Computed values

columbite-type NiNb2O6; BLYP; volume: 11.8 Å³ per atom [lab value: volume 11.09 Å³/atom (diffraction)]
beta-HfB2O5; revPBE+D3; volume: 8.6 Å³ per atom